Calculated properties

## tetragonal Ge2MgMn2Sr (space group P4/nmm, No. 129)
r²SCAN results
volume: 21.0 Å³/atom

## rhombohedral BiRbSe2 (space group R-3m, No. 166)
PBE results
volume: 33.1 Å³/atom

## monoclinic B7MoTiV (space group P2/m, No. 10)
r²SCAN results
volume: 8.6 Å³/atom

## tetragonal GaZr (space group I41/amd, No. 141)
r²SCAN results
volume: 19.2 Å³/atom
experiment: volume = 19.20 Å³/atom (diffraction)

## orthorhombic FeNiO4Rb2 (space group P2221, No. 17)
r2SCAN+U results
volume: 16.5 Å³/atom

## triclinic BiF6Li3 (space group P-1, No. 2)
r²SCAN results
volume: 10.3 Å³/atom

## orthorhombic FeO4V (space group C2221, No. 20)
r2SCAN+U results
volume: 21.0 Å³/atom
experiment: FeO4V (Cmcm): volume = 11.86 Å³/atom (diffraction)

## rhombohedral CaHfO6Sr3 (space group R-3c, No. 167)
r²SCAN results
volume: 15.2 Å³/atom

## hexagonal Ca7Mg6 (space group P6/mmm, No. 191)
r²SCAN results
volume: 33.1 Å³/atom

## BaV2F6 (space group P63/mmc)
r2SCAN+U results
volume: 16.2 Å³/atom

## NiTa2O6 (space group P42/mnm)
r²SCAN results
volume: 11.3 Å³/atom
experiment: volume = 11.33 Å³/atom (diffraction)

## elpasolite F6NaRb2Yb
HSE06 results
volume: 17.5 Å³/atom

## monoclinic La(OH)3·5H2O (space group Cm, No. 8)
r2SCAN+rVV10 results
volume: 9.5 Å³/atom

## rhombohedral CCl2NSc3 (space group R3m, No. 160)
r2SCAN+rVV10 results
volume: 15.9 Å³/atom

## tetragonal Cl5Cs2NbO (space group I4mm, No. 107)
r2SCANh results
volume: 30.5 Å³/atom

## tetragonal Ga2InLa2 (space group P4/mbm, No. 127)
r²SCAN results
volume: 26.5 Å³/atom

## RbKIF2 (space group I4/mmm)
r2SCAN+rVV10 results
volume: 24.9 Å³/atom

## orthorhombic BiKLi2 (space group Pmmn, No. 59)
HSE06 results
volume: 29.0 Å³/atom

## wurtzite-derived CdGeN2
r²SCAN results
volume: 13.1 Å³/atom

## cubic AsIrSr (space group P213, No. 198)
r²SCAN results
volume: 23.3 Å³/atom

## orthorhombic Ga2IrZr (space group Cmcm, No. 63), no spin
r²SCAN results
volume: 16.6 Å³/atom

## triclinic CuN2O6 (space group P-1, No. 2)
PBEsol results
volume: 13.0 Å³/atom
experiment: CuN2O6 (Pmn21): volume = 12.92 Å³/atom (diffraction)

## KTaN2 (space group P63/mmc)
r2SCAN+rVV10 results
volume: 13.5 Å³/atom

## monoclinic KNO5Si3 (space group P21, No. 4)
r²SCAN results
volume: 14.0 Å³/atom